Computed values

Formula & Symmetry & Case & Functional & Volume [Å³/atom] & measured \\
\hline
Ni$_{2}$WCu & No. 123 & - & vdW-DF-C09 & 12.0 & - \\
YCoBN & No. 129 & - & r²SCAN & 11.2 & - \\
HfTe$_{2}$ & No. 186 & (0001) plane strained biaxially by +2% & rev-vdW-DF2 & 31.3 & - \\
Au$_{4}$Sn$_{3}$ & No. 139 & - & r2SCAN+SOC & 22.2 & - \\
PtPd2Tl & C2/m & - & MACE-MPA-0 (machine-learned potential) & 17.4 & - \\
AgInSe$_{2}$ & No. 166 & (11-20) plane strained biaxially by +0.75% & r²SCAN & 22.8 & unstrained AgInSe2 (I-42d): volume = 27.00 Å³/atom (diffraction) \\
Mg2HgZn2S5 & I-4m2 & at 1.5 GPa & DFT-LDA & 20.6 & - \\
YInV$_{2}$O$_{8}$ & No. 82 & - & r²SCAN & 11.4 & - \\
TaPd2 & Immm & -2.25% biaxial strain in the (100) plane & SevenNet-l3i5 (machine-learned potential) & 15.9 & unstrained TaPd2 (Immm): volume = 15.36 Å³/atom (diffraction) \\
InBSb$_{2}$ & No. 115 & - & r²SCAN & 25.8 & - \\
BaLaAgO$_{4}$ & No. 107 & - & r2SCAN+D4 & 15.4 & - \\
La2CoGaSb & P4/mmm & - & MACE-MPA-0 (machine-learned potential) & 26.4 & - \\